{"compound": "Cu₈PtNi", "space_group": "P2/m, No. 10", "method": "PBEsol", "elastic Debye temperature [K]": 376.8}
{"compound": "CuCaSb", "space_group": "P4/nmm, No. 129", "method": "PBEsol", "density of states within about 0.4 eV of the Fermi level [states/eV per atom]": 0.174, "highest zone-centre vibration of the computed cell [cm⁻¹]": 206.0}
{"compound": "theta-Al₂O₃", "system": "-1% uniaxial deformation along [010]", "method": "PBEsol", "volume [Å³/atom]": 9.4, "experimental value": "unstrained Al2O3 (C2/m): volume 9.37 Å³/atom (diffraction)"}
{"compound": "AlZn₂PdY₄", "space_group": "R3̄m, No. 166", "method": "vdW-DF-C09", "remark": "doubtful: it includes the strain energy of another functional's geometry", "formation energy [eV/atom]": -0.52}